Simulation summary

With PET-OMAD-S (machine-learned potential), we obtain for Cu₄Pt₃ (space group R3m, #160) (at 1.5 GPa) a mean atomic volume of 13 Å^3/atom.
With PET-OMat-S (machine-learned potential), we obtain for As₂Os₂SeTe (space group P-1, #2) a mean atomic volume of 20 Å^3/atom.
Calculations on Ge₁₂Pb₃Sn (space group Pm, #6) with DFT-LDA yield a mean atomic volume of 25 Å^3/atom.
With GGA-PBEsol, we obtain for AgAlO₈SSe (space group Cm, #8) a mean atomic volume of 13 Å^3/atom.
With PET-OMat-S (machine-learned potential), we obtain for CoFe₄Ni₂ (space group Fmm2, #42) a mean atomic volume of 11 Å^3/atom.
Calculations on Lu₃O₁₄Ta₂Y₃ (space group C2, #5) with r²SCAN yield a mean atomic volume of 13 Å^3/atom.
With GGA-PBEsol, we obtain for Cu₃SbTe₄ (space group I-42m, #121) a mean atomic volume of 27 Å^3/atom.
Calculations on Ta2C (space group Pnma) with SevenNet-l3i5 (machine-learned potential) yield a mean atomic volume of 14 Å^3/atom. In experiments on Ta2C (P-3m1), the volume is 13.77 Å³/atom (293 K, diffraction).
Calculations on Cu₇Nb (space group Fm-3m, #225) with GGA-PBEsol yield a mean atomic volume of 12 Å^3/atom.
With GFN1-xTB (tight binding), we obtain for Al4BPAs4 (space group Imm2) a mean atomic volume of 20 Å^3/atom.
With HSE, we obtain for Ag₂MoPt₄Ti (space group P-4m2, #115) a mean atomic volume of 16 Å^3/atom.
Calculations on CuNa₂S₄Sb (space group Amm2, #38) ((001) in-plane biaxial strain of +3%) with r²SCAN yield a mean atomic volume of 25 Å^3/atom.
With PET-MAD-S 1.6+D3(BJ) (machine-learned potential), we obtain for xenon difluoride (space group I4/mmm, #139) a mean atomic volume of 20 Å^3/atom.
With rev-vdW-DF2, we obtain for bismuth tantalate (space group C2/m, #12) a mean atomic volume of 14 Å^3/atom. In the lab, BiTaO4 (Pnna) shows a volume of 13.72 Å³/atom (diffraction).
Calculations on rocksaline MgN₂W ((0001) in-plane biaxial strain of -1%) with GGA-PBEsol yield a mean atomic volume of 9 Å^3/atom.
With PET-OMat-S (machine-learned potential), we obtain for RhSi₅U (space group P4/mmm, #123) a mean atomic volume of 16 Å^3/atom.
Calculations on molybdenum hexafluoride (space group P-31m, #162) (at 1.5 GPa) with r2SCAN+D3(BJ) yield a mean atomic volume of 13 Å^3/atom. Measurements on MoF6 (Pnma) at ambient pressure find a volume of 14.84 Å³/atom (diffraction).
With HSE06+D3, we obtain for ruthenium tetroxide (space group C2/c, #15) (at 3 GPa) a mean atomic volume of 14 Å^3/atom.
With r²SCAN, we obtain for RhZn7 (space group Fm-3m) a mean atomic volume of 14 Å^3/atom.
With HSE06+D3(BJ), we obtain for Te₆TiVZr (space group Cm, #8) (remark: not the ground state) a mean atomic volume of 26 Å^3/atom.
Calculations on AlN₄Sc₃ (space group P2/m, #10) ((100) in-plane biaxial strain of +1.5%) with PET-OMAD-S (machine-learned potential) yield a mean atomic volume of 11 Å^3/atom.
With r²SCAN, we obtain for AlFeRuTi (space group F-43m, #216) a mean atomic volume of 13 Å^3/atom.
With HSE, we obtain for CdS₄Zn₃ (space group I-42m, #121) a mean atomic volume of 21 Å^3/atom.
Calculations on AgBa₂O₆Sb (space group I4/m, #87) (uniaxial strain ε = -1.2% along [001]) with r²SCAN yield a mean atomic volume of 15 Å^3/atom.
Calculations on SbS (space group P63mc) with rVV10 yield a mean atomic volume of 30 Å^3/atom.
Calculations on Co₃Pt₂W₃ (space group Pmm2, #25) with GGA-PBEsol yield a mean atomic volume of 14 Å^3/atom.
With HSE, we obtain for vanadium monoselenide (space group P6₃/mmc, #194) ((0001) in-plane biaxial strain of +2%) (remark: not the ground state) a mean atomic volume of 20 Å^3/atom. Measurements on unstrained VSe (P63/mmc) find a volume of 16.59 Å³/atom (diffraction).
With rev-vdW-DF2, we obtain for Cl₇IMo₂O₂ (space group P1, #1) a mean atomic volume of 24 Å^3/atom.
With GGA-PBEsol, we obtain for OZr₃ (space group P6₃22, #182) ((0001) in-plane biaxial strain of +0.5%) a mean atomic volume of 18 Å^3/atom. As measured, unstrained OZr3 (R-3c) has a volume of 17.83 Å³/atom (diffraction).
Calculations on V₈Zn (space group I4/mmm, #139) (uniaxial strain ε = -0.5% along [100]) with GGA-PBEsol yield a mean atomic volume of 13 Å^3/atom.
Calculations on Ca₃Cu₂O₅ (space group Immm, #71) ((010) in-plane biaxial strain of -1%) with PET-MAD-S 1.6 (machine-learned potential) yield a mean atomic volume of 12 Å^3/atom.
Calculations on LiCN (space group Pmmn) with GGA-PBEsol yield a mean atomic volume of 11 Å^3/atom. In experiments on LiCN (Pnma), the volume is 17.69 Å³/atom (diffraction).